First-principles data

At the DFT-r2SCAN level, KAuO2 [Cmcm] (+0.75% biaxial strain in the (001) plane) shows a volume per atom of 19.3 Å³ per atom. Measurements on unstrained KAuO2 (Pmmm) find a volume of 15.75 Å³/atom (diffraction). At the rVV10 level, Pt2TeSSe2 [C2/m] (remark: doubtful: the cell and its end members may not have kept one structure) shows an energy of mixing ΔE_mix (reference states: PtSSe and PtTeSe, both in space group P2/m) of 25.39 meV/atom. According to r2SCAN+SOC, CaZnSn [C2/m] has a formation energy of -0.51 eV atom⁻¹. According to DFT-HSE06, Sr2Fe2OS2H2 [I4/mmm] (remark: doubtful) has a theoretical band gap Eg of 1.64 eV.